Calculated properties

r²SCAN+rVV10 predicts that ScSb3Te6 (space group P21/m) has a bulk modulus of 29 GPa.
r²SCAN+U predicts that triclinic CrAgO4 (space group P-1) has a bulk modulus of 33 GPa.
DFT (r2SCAN) predicts that AgTiF6 (space group P-1) has a bulk modulus of 20 GPa.
DFT (r2SCAN) predicts that orthorhombic Al2CrMoB2 (space group Amm2) has a bulk modulus of 214 GPa.
DFT (r2SCAN) gives orthorhombic CaSr2O3 (space group Fddd) a bulk modulus of 99 GPa.
DFT (r2SCAN) gives monoclinic Ca2LiSi2 (space group C2/m) a bulk modulus of 45 GPa.
DFT (r2SCAN) predicts that MnCo2Ga3 (space group P-3m1) has a bulk modulus of 154 GPa.
r²SCAN+U predicts that tetragonal Fe2Ba3O6 (space group I4/mmm) has a bulk modulus of 105 GPa.
r²SCAN+U gives monoclinic MoP3O9 (space group Cc) a bulk modulus of 50 GPa.
DFT (r2SCAN) gives rhombohedral SrLi4P2 (space group R-3m) a bulk modulus of 44 GPa.
DFT (r2SCAN) gives hexagonal Laves phase Mg2Ca a bulk modulus of 32 GPa. Experimentally, Mg2Ca (P63/mmc) has a bulk modulus of 31.5 GPa (single crystal, Hill average of measured single-crystal elastic constants).
r²SCAN+rVV10 predicts that cubic CaF2 (space group Fm-3m) has a bulk modulus of 93 GPa. Experimentally, it has a bulk modulus of 84.5 GPa (fluorite, 298 K, adiabatic, from single-crystal elastic constants, pulse ultrasonic).
DFT (r2SCAN) predicts that orthorhombic LiSCN (space group Pnma) has a bulk modulus of 23 GPa.
r²SCAN+rVV10 gives CdSnGeAsP (space group I41md) a bulk modulus of 61 GPa.
DFT (r2SCAN) predicts that δ-SrSiO3 has a bulk modulus of 74 GPa. In the lab, SrSiO3 (Pm-3m) shows a bulk modulus of 211 GPa (diamond-anvil cell P-V data).
r²SCAN+rVV10 gives trigonal PrK2CsSb2O6 (space group P-3) a bulk modulus of 36 GPa.
DFT (r2SCAN) predicts that orthorhombic Ga5Ni2Ba (space group Immm) has a bulk modulus of 70 GPa.
DFT (r2SCAN) gives cubic TiYSi (space group F-43m) a bulk modulus of 76 GPa.
DFT (r2SCAN) predicts that defect chalcopyrite Ga2HgSe4 has a bulk modulus of 38 GPa. In experiments on Ga2HgSe4 (I-4), the bulk modulus is 39 GPa (powder, high-pressure XRD to 13.2 GPa in methanol-ethanol).
r²SCAN+rVV10 predicts that tetragonal ordered Mg0.5Cd0.5S (space group P-4m2) has a bulk modulus of 62 GPa.
DFT (r2SCAN) predicts that tetragonal Cr5SiB2 (space group I4/mcm) has a bulk modulus of 165 GPa.
r²SCAN+rVV10 gives hexagonal NbErN2 (space group P63/mmc) a bulk modulus of 262 GPa.
DFT (r2SCAN) predicts that trigonal ZnIrTi (space group P-3m1) has a bulk modulus of 194 GPa.
r²SCAN+rVV10 gives monoclinic YO2H2Cl (space group P21/m) a bulk modulus of 58 GPa.
DFT (r2SCAN) gives olivine-type MgLiPO4 a bulk modulus of 97 GPa.
r²SCAN+U predicts that Tutton's salt Tl2Fe(SO4)2·6H2O has a bulk modulus of 27 GPa.
DFT (r2SCAN) predicts that hexagonal Co4FePr (space group P-6m2) has a bulk modulus of 135 GPa.
r²SCAN+rVV10 predicts that chalcopyrite InAgTe2 has a bulk modulus of 45 GPa. As measured, it has a bulk modulus of 29.6 GPa (chalcopyrite).
DFT (r2SCAN) gives tetragonal BeLiP (space group P4/nmm) a bulk modulus of 64 GPa.
DFT (r2SCAN) predicts that zircon-type VLuO4 has a bulk modulus of 151 GPa. Experiment gives it a bulk modulus of 147 GPa (powder, high-pressure X-ray diffraction in methanol-ethanol).
r²SCAN+U predicts that monoclinic MnCeK2O4 (space group P2/m) has a bulk modulus of 84 GPa.
r²SCAN+rVV10 gives Ra2GaSbS5 (space group Pnma) a bulk modulus of 31 GPa.